Mn2AlSb, (100) film, about 10 Å thick (on the ordered crystal's own axes), with Bi for the outermost Sb
functional: PBE
DOS within ~0.2 eV of EF: 0.745 states/eV per atom
spin polarization ratio near the Fermi energy: -47.53 %
highest spin magnetic moment among all atomic sites: 3.340 Bohr magnetons

La₂LuYO₆ in Pm
functional: PBEsol
highest Γ-point phonon frequency of the simulation cell: 546.1 cm⁻¹
enthalpy of mixing ΔH_mix from the Pm end members La₃YO₆ and Lu₃YO₆: 4.724 meV/atom

Zr₅Al₂C₃ in C2/m, neutral Al vacancy, 30-site supercell
functional: r²SCAN
mean outward NN displacement Δr around the defect: 0.004 Å
maximum displacement of a host atom from its unrelaxed position: 0.060 Å

SiO₂, (110)-oriented film, ≈12 Å thick, O → S substitution at the outermost O sites
functional: PBE0@PBE
EA: 3.1 eV

face-centered cubic Ba, (111) slab, 14.3 Å thin film
functional: WC
remark: doubtful: it includes the strain energy of another functional's geometry
surface energy γ: 0.3 J/m^2

wurtzite CuI in P63mc
functional: LAK
calculated largest Eg near the Fermi energy: 2.115 eV
calculated energy of the lowest unoccupied state relative to the highest occupied state: 2.115 eV
experiment: CuI (zincblende, F-43m): band gap = 3.1 eV

Ga4Sb3As in P-43m
functional: PBE
density ρ: 5.255 g/cc
average nearest-neighbor distance: 2.597 Å
length of lattice vector a: 6.102 Å
average distance from Sb to its 4 nearest neighbors: 2.674 Å
average distance from As to its 4 nearest neighbors: 2.550 Å

ordered In₀.₈Al₀.₂As in R3m, (112̄0) slab, 4.2 Å thin film
functional: PBEsol
E_vac − E_VBM: 5.2 eV

bcc Fe in Im-3m, (110) surface, 9.8 Å film
functional: r²SCAN
remark: doubtful: it includes the strain energy of another functional's geometry
surface energy γ: 2.4 J/m^2
experiment: Fe (Im-3m): mean surface energy = 1.95 J/m² (in ultra high vacuum or helium)

Mg₅ZnO₆ in C2/m
functional: PBEsol
calculated bandgap: 3.5 eV

SrCaTiSnO₆ in Pmmm
functional: BLYP
remark: doubtful: the cell and its end members may not have kept one structure
enthalpy of mixing ΔH_mix from the P4/mmm end members Sr₂TiSnO₆ and Ca₂TiSnO₆: 1.485 meV/atom

WRe₃B₈ in Cm, neutral Re vacancy (site 1 of 2), 24-atom cell, μi = μi(pure element)
functional: optB88-vdW
remark: doubtful: it includes the strain energy of another functional's geometry
formation energy E_f: 5.2 eV

ThCr2Si2-type LaPd₂As₂, (100) slab, 12.7 Å thin film
functional: RPBE
work function: 3.6 eV

CoTiO₃ in R3̄
functional: HSE06
highest spin magnetic moment among all atomic sites: 2.575 Bohr magnetons
experiment: ordered moment = 3.08 μB (for Co, at 1.5 K, by neutron diffraction, on a powder)

Re₂AlB₂ in Cmmm
functional: PBE
DOS within ~0.2 eV of EF: 0.302 states/eV per atom

ordered CdS₀.₅Se₀.₅ in R3m, F replacing S, site fraction 1/7
functional: PBEsol
calculated largest Eg near the Fermi energy: 0.397 eV
calculated energy of the lowest unoccupied state relative to the highest occupied state: 0.000 eV

wurtzite AlAs in P6₃mc, (101̄0) slab, 10.5 Å thin film
functional: LDA
E_vac − E_VBM: 5.5 eV
experiment: AlAs (F-43m): ionisation energy = 6 eV

sulvanite-type Cu₃TaS₄ in P4̄3m
functional: PBEsol
formation energy per atom: -0.6 eV atom⁻¹

body-centered cubic Au
functional: SCAN
DOS within ~0.4 eV of EF: 0.266 states/eV per atom

CaBi2 in Cmcm, (001) surface, 6.8 Å film
functional: AM05
surface energy γ: 0.7 J/m^2

spinel ZnGa₂O₄ in Fd3̄m, neutral Ga vacancy, 28-site supercell
functional: LDA
total spin moment ms of the cell: 3 Bohr magnetons
highest spin magnetic moment among all atomic sites: 0.271 Bohr magnetons

NiPt in P6̄m2
functional: PBE
DOS within ~0.2 eV of EF: 1.774 states/eV per atom
mean Fermi speed: 2.457 10⁵ m/s
spin polarization ratio near the Fermi energy: -75.32 %
highest spin magnetic moment among all atomic sites: 0.812 Bohr magnetons
experiment: Ni0.5Pt0.5 (alloy, Fm-3m): ordered moment = 0.28 μB (for Ni, magnetic diffuse neutron scattering)

HfZrVN₃ in P3m1, (112̄0) slab, 9.5 Å thin film
functional: BLYP
remark: doubtful: it includes the strain energy of another functional's geometry
surface energy γ: 1.9 J/m^2

Mg3Cd3S5Se in P3m1, neutral Mg vacancy (next to 1 S and 3 Se), 36-atom cell
functional: PBE
total spin moment ms of the cell: 1.986 Bohr magnetons
highest spin magnetic moment among all atomic sites: 0.291 Bohr magnetons